* Sn3PbGe4Si4 (P1): HSE06 V/N 25.7 Å³/atom
* TiFeB2 (#38): MS-B86bl V/N 9.3 Å³/atom
* MnMo4 (#166): r2SCAN (remark: not the ground state) net magnetization 0.59 μB per atom
* CaZn2GeSi (#119): GAM E_form 0.09 eV/atom
* CuAlTe2 (#122): M11 calculated band gap E_g 6.52 eV [measured: band gap = 2.06 eV]
* CaY2AlO (#123): SevenNet-0 (machine-learned potential) E_form -1.40 eV/atom
* NiSiO3 (#148): HSE06 net magnetization 0.40 μB per atom
* Si2Se3 (#166), fixed Ge2Se3 cell: mBEEF density of electronic states g(E) within roughly 0.2 eV on either side of the Fermi level 0.220 states/eV per atom
* ordered Ge0.2Si0.8 (#119), pressurized to 1.5 GPa: evGW@r2SCAN calculated min. direct gap 1.124 eV
* Sc4RhIn (#123): r2SCAN net magnetization 0.42 μB per atom
* Ca2ZnSn (#123): HSE06 V/N 27.1 Å³/atom
* LaAgZnAl2 (#119): PET-MAD-S 1.6 (machine-learned potential) incompressibility 76 GPa
* Mn2CoZn (#99): PET-OMat-S (machine-learned potential) V/N 12.3 Å³/atom
* Ti5Ru (#65): r2SCAN V/N 16.2 Å³/atom
* MoSnO4 (#198), +3% (001) biaxial strain, out-of-plane dimension fixed: r2SCAN+SOC calculated band gap E_g 3.27 eV
* Ge5Si (#156), +0.8% strain applied along the [0001] axis: PBEsol strain energy per atom 0.653 meV atom⁻¹, σ (uniaxial, tension positive) 1.177 GPa
* Ag2Pd3Zn (#123): r2SCAN+rVV10 E_form -0.28 eV/atom
* Y2ZnIn (#123), +2.4% uniaxial deformation along [001], cell otherwise fixed: PBEsol density of electronic states g(E) within roughly 0.2 eV on either side of the Fermi level 0.754 states/eV per atom, mean Fermi velocity ⟨v_F⟩ 3.149 10⁵ m/s, strain energy per atom 3.708 meV atom⁻¹, σ (uniaxial, tension positive) 2.028 GPa
* CdPSeS2 (#12): PET-OMAD-S+D3(BJ) (machine-learned potential) V/N 21.3 Å³/atom
* Ag3Ge (#221): HSE06 (remark: doubtful: it includes the strain energy of another functional's geometry) E_form 0.12 eV/atom
* ZrCo2P2 (#139): PBEsol c13 157.0 GPa, c33 358.9 GPa, c44 106.1 GPa, maximum site-projected spin moment 0.488 Bohr magnetons, Poisson's ratio (Hill) 0.279, polycrystalline P-wave velocity 7.093 km/s
* ordered AuBr1.5Cl0.5 (#6): rVV10 density of electronic states g(E) within roughly 0.2 eV on either side of the Fermi level 0.716 states/eV per atom
* NiAl5 (#164): HSE06 (remark: without LO-TO splitting) highest-frequency Γ mode without LO–TO splitting 346 cm⁻¹
* ordered BaSe0.8Te0.2 (#71), fixed Pb5Se4Te cell: MN15 calculated min. direct gap 2.929 eV
* Zn4OTe3 (#215), biaxial ε_∥ = -1.5%, (001) plane: r2SCAN+SOC (remark: doubtful) density of electronic states g(E) within roughly 0.2 eV on either side of the Fermi level 0.136 states/eV per atom
* MgAu2Sn (#6): PBEsol E_form -0.37 eV/atom
* GdGaAl3 (#107): r2SCAN density of electronic states g(E) within roughly 0.2 eV on either side of the Fermi level 0.483 states/eV per atom, spin polarization near the Fermi level -4.35 %, maximum site-projected spin moment 7.191 Bohr magnetons
* Sc3GaO (#47): rev-vdW-DF2 E_form -1.55 eV/atom
* PSeCl (#156): PET-OMat-S+D3(BJ) (machine-learned potential) V/N 22.2 Å³/atom
* CsCdClBr2 (#11): PBEsol shear modulus (VRH average) 7.21 GPa, polycrystalline Young's modulus (Hill) 19.03 GPa, Poisson's ratio (Hill) 0.319, polycrystalline P-wave velocity 2.497 km/s, shear sound speed (polycrystalline) 1.286 km/s
* Cd2HfSnO6 (#146), biaxial ε_∥ = +1.5%, (0001) plane: HSE06 calculated min. direct gap 3.454 eV
* Ta2Nb2CN (#156), biaxial ε_∥ = +1%, (0001) plane: PET-MAD-S 1.6 (machine-learned potential) frequency of the lowest Γ-point optical mode (negative values denote imaginary frequencies) 46.40 cm⁻¹